Simulation summary

Compound  Space group  System  Functional  Result  measured
tetragonal BaTiO$_3$  -  -  DFT-PBEsol  volume 12.8 A^3/atom  volume = 12.85 Å³/atom (diffraction)
CaZn2Sb2  P-3m1  +3% biaxial strain in the (0001) plane  DFT (LDA)  strain along the (0001) plane normal -2.313 %  -